| Formula | Symmetry | System | Functional | Remark | Result | experiment |
|---|---|---|---|---|---|---|
| ordered Rb0.5K0.5ClF6 | R-3, rhombohedral | -2% equibiaxial strain in (11-20) | hybrid DFT (HSE06) | - | unit-cell parameter c 14.51 Å; density 2.888 g cm⁻³; mean distance to the closest neighbouring atom 1.912 Å; shortest F nearest-neighbour distance 1.760 Å; first-shell F bond distance (max.) 1.786 Å | - |
| YbPd2Pt | P4/mmm | -1.6% biaxial strain in the (001) plane | DFT (r2SCAN) | doubtful | unit-cell parameter c 4.098 Å; mean distance to the closest neighbouring atom 2.855 Å; shortest Yb nearest-neighbour distance 2.855 Å; first-shell Yb bond distance (max.) 2.876 Å | - |
| 1T'-MoTe2 | - | - | r2SCAN+D3(BJ) | doubtful | unit-cell parameter c 14.00 Å | a = 6.339, b = 3.466, c = 13.844 Å (1T' monoclinic, X-ray diffraction, on the paper's own axes) |
| Hf3 Ni4 Ta1 | P4/mmm, tetragonal | - | DFT (PBEsol) | doubtful | unit-cell parameter c 12.50 Å | - |
| C4 Cr4 Sc1 | I4/m, tetragonal | uniaxial [110] strain of -0.5% | DFT (r2SCAN) | - | unit-cell parameter c 3.073 Å; density 5.418 g cm⁻³; mean distance to the closest neighbouring atom 1.956 Å; shortest C nearest-neighbour distance 1.885 Å; first-shell C bond distance (max.) 1.950 Å; strain averaged over the two transverse directions 0.195 % | - |
| AgCuF6 | P312 | - | DFT (r2SCAN) | doubtful | unit-cell parameter c 4.693 Å | - |
| La3 Mg4 Tb1 | P4/mmm, tetragonal | - | DFT (PBEsol) | doubtful: the k-mesh, or the interpolation on it, may be too coarse | unit-cell parameter c 15.54 Å | - |
| Cd2 In1 Sc3 | P4/mmm, tetragonal | +1.2% equibiaxial strain in (100) | DFT (r2SCAN) | - | unit-cell parameter c 10.74 Å; density 5.911 g cm⁻³; mean distance to the closest neighbouring atom 3.060 Å; shortest Cd nearest-neighbour distance 3.044 Å; first-shell Cd bond distance (max.) 3.070 Å; strain component in the direction normal to (100) -1.621 % | - |
| chalcopyrite CdSiAs2 | - | -1.5% equibiaxial strain in (100) | hybrid DFT (HSE06) | - | unit-cell parameter c 10.78 Å; density 5.117 g cm⁻³; mean distance to the closest neighbouring atom 2.421 Å; shortest Si nearest-neighbour distance 2.347 Å; first-shell Si bond distance (max.) 2.354 Å; strain component in the direction normal to (100) 1.463 % | unstrained CdSiAs2 (I-42d): a = 5.885, c = 10.881 Å (experimental value quoted from earlier work); unstrained CdSiAs2 (chalcopyrite, I-42d): density 5.117 g/cm³ (X-ray) |
| TaTiNb4Ge4 | P4/m | +1.5% biaxial strain in the (110) plane | DFT (r2SCAN) | - | unit-cell parameter c 3.617 Å; density 8.793 g cm⁻³; mean distance to the closest neighbouring atom 2.606 Å; shortest Ti nearest-neighbour distance 2.605 Å; first-shell Ti bond distance (max.) 2.650 Å; strain component in the direction normal to (110) -1.058 % | - |
| Ga2S2Te | Immm | - | DFT (r2SCAN) | doubtful: two programs disagree under PBEsol | unit-cell parameter c 12.20 Å | - |
| Cr5 Ga2 Ti1 | P-4m2, tetragonal | uniaxial [100] strain of +1.5% | DFT (r2SCAN) | - | unit-cell parameter c 4.563 Å; density 7.433 g cm⁻³; shortest Ti nearest-neighbour distance 2.271 Å; first-shell Ti bond distance (max.) 2.292 Å; strain averaged over the two transverse directions -0.338 % | - |
| IrGe4 | P3121 | -1% uniaxial strain along [11-20] | DFT (r2SCAN) | - | unit-cell parameter c 7.816 Å; density 9.196 g cm⁻³; mean distance to the closest neighbouring atom 2.548 Å; shortest Ge nearest-neighbour distance 2.530 Å; first-shell Ge bond distance (max.) 3.143 Å; strain averaged over the two transverse directions 0.285 % | unstrained IrGe4 (hexagonal, P3121): a = 6.211, c = 7.77 Å |
| Sc2 Se4 Sn1 | R-3m, rhombohedral | - | r2SCAN+rVV10 | doubtful: two programs disagree under rev-vdW-DF2 | unit-cell parameter c 38.99 Å | - |
| C3 In5 N1 | P63mc, hexagonal | -1.5% equibiaxial strain in (10-10) | DFT (r2SCAN) | - | unit-cell parameter c 24.96 Å; density 6.995 g cm⁻³; mean distance to the closest neighbouring atom 2.185 Å; shortest In nearest-neighbour distance 2.124 Å; first-shell In bond distance (max.) 2.530 Å; strain component in the direction normal to (10-10) 1.245 % | - |
| Np1 O1 Se1 | P4/nmm, tetragonal | uniaxial [100] strain of +2.4% | DFT (PBEsol) | - | unit-cell parameter c 6.796 Å; density 10.94 g cm⁻³; mean distance to the closest neighbouring atom 2.518 Å; shortest Se nearest-neighbour distance 3.015 Å; first-shell Se bond distance (max.) 3.236 Å; strain averaged over the two transverse directions -0.717 % | unstrained Np1 O1 Se1 (P4/nmm): a = 3.873, c = 6.924 Å (100 K, diffraction) |
| Ge2 Ni2 Pd1 Rh1 | P4mm, tetragonal | uniaxial [100] strain of +1.5% | DFT (r2SCAN) | - | unit-cell parameter c 6.226 Å; density 9.877 g cm⁻³; mean distance to the closest neighbouring atom 2.385 Å; shortest Ge nearest-neighbour distance 2.356 Å; first-shell Ge bond distance (max.) 2.614 Å; strain averaged over the two transverse directions -0.581 % | - |
| La1 Na1 O8 S1 Se1 | P3m1, trigonal | - | DFT (r2SCAN) | doubtful | unit-cell parameter c 7.346 Å; average of the 6 shortest interatomic distances from the Na site 2.345 Å | - |
| Ga2AsSb | R3m | -1% biaxial strain in the (10-10) plane | DFT (PBEsol) | - | unit-cell parameter c 40.42 Å; density 5.522 g cm⁻³; mean distance to the closest neighbouring atom 2.502 Å; shortest Ga nearest-neighbour distance 2.434 Å; first-shell Ga bond distance (max.) 2.630 Å; strain component in the direction normal to (10-10) 0.689 % | - |
| Cu2 Ga4 V1 Zr1 | P4mm, tetragonal | uniaxial [100] strain of -1.5% | DFT (r2SCAN) | - | unit-cell parameter c 8.452 Å; density 7.543 g cm⁻³; mean distance to the closest neighbouring atom 2.586 Å; shortest V nearest-neighbour distance 2.629 Å; first-shell V bond distance (max.) 2.805 Å; strain averaged over the two transverse directions 0.494 % | - |
| Cu3AsS4 | I-42m | +1.2% biaxial strain in the (100) plane | DFT (r2SCAN) | - | unit-cell parameter c 10.60 Å; density 4.474 g cm⁻³; mean distance to the closest neighbouring atom 2.272 Å; shortest S nearest-neighbour distance 2.263 Å; first-shell S bond distance (max.) 2.304 Å; strain component in the direction normal to (100) -1.439 % | unstrained Cu3AsS4 (famatinite, I-42m): a = 5.29, c = 10.465 Å; unstrained Cu3AsS4 (luzonite, I-42m): density 4.478 g/cm³ (299 K, X-ray diffraction) |
| B1 Cu1 Hg1 Se4 Zn1 | I-4, tetragonal | uniaxial [100] strain of +1% | hybrid DFT (HSE06) | - | unit-cell parameter c 10.51 Å; density 6.442 g cm⁻³; mean distance to the closest neighbouring atom 2.245 Å; shortest Se nearest-neighbour distance 2.074 Å; first-shell Se bond distance (max.) 2.074 Å | - |
| Pt1 Sn2 Te6 | P-3m1, trigonal | -3.6% equibiaxial strain in (10-10) | r2SCAN+rVV10 | - | unit-cell parameter c 17.58 Å; density 7.786 g cm⁻³; mean distance to the closest neighbouring atom 2.859 Å; shortest Te nearest-neighbour distance 2.690 Å; first-shell Te bond distance (max.) 3.507 Å; strain component in the direction normal to (10-10) 2.825 % | - |
| Ag1 Cu4 Pt2 Ru1 | R-3m, rhombohedral | +1% equibiaxial strain in (11-20) | DFT (PBEsol) | - | unit-cell parameter c 20.79 Å; density 13.27 g cm⁻³; mean distance to the closest neighbouring atom 2.563 Å; shortest Pt nearest-neighbour distance 2.550 Å; first-shell Pt bond distance (max.) 3.036 Å; strain component in the direction normal to (11-20) -0.847 % | - |
| Pb1 Sn4 | P-3m1, trigonal | - | DFT (PBEsol) | doubtful | unit-cell parameter c 13.54 Å | - |
| F3 In1 K1 | R3, rhombohedral | - | hybrid DFT (HSE06) | doubtful: two programs disagree under PBEsol | unit-cell parameter c 16.95 Å | - |
| Ag3 Co4 | R-3m, rhombohedral | uniaxial [11-20] strain of +1.5% | DFT (r2SCAN) | - | unit-cell parameter c 46.12 Å; density 9.644 g cm⁻³; mean distance to the closest neighbouring atom 2.508 Å; shortest Ag nearest-neighbour distance 2.675 Å; first-shell Ag bond distance (max.) 2.972 Å; strain averaged over the two transverse directions -0.501 % | - |
| Cd1 Li2 S4 Si1 | I-42m, tetragonal | - | DFT (PBEsol) | doubtful | unit-cell parameter c 10.93 Å | - |
| F6 Li2 Ti1 | P42/mnm, tetragonal | +2.4% equibiaxial strain in (100) | DFT (r2SCAN) | - | unit-cell parameter c 9.065 Å; density 3.023 g cm⁻³; mean distance to the closest neighbouring atom 1.909 Å; shortest F nearest-neighbour distance 1.882 Å; strain component in the direction normal to (100) -1.976 % | unstrained F6 Li2 Ti1 (P42/mnm): a = 4.63, c = 8.935 Å (diffraction) |
| Hf4MoWPb2 | P4/mmm | +1% biaxial strain in the (100) plane | DFT (r2SCAN) | - | unit-cell parameter c 6.602 Å; density 14.24 g cm⁻³; mean distance to the closest neighbouring atom 2.928 Å; shortest Pb nearest-neighbour distance 3.059 Å; first-shell Pb bond distance (max.) 3.526 Å; strain component in the direction normal to (100) -1.047 % | - |
| Al3 C2 N1 Ti9 | P-3m1, trigonal | -1.2% equibiaxial strain in (10-10) | DFT (r2SCAN) | - | unit-cell parameter c 7.106 Å; density 4.310 g cm⁻³; mean distance to the closest neighbouring atom 2.229 Å; shortest N nearest-neighbour distance 2.047 Å; first-shell N bond distance (max.) 2.073 Å; strain component in the direction normal to (10-10) 1.053 % | - |
| ordered Fe3Sn0.5Si0.5 | P4/mmm, tetragonal | FM ordering | DFT (PBEsol) | doubtful | unit-cell parameter c 6.003 Å | - |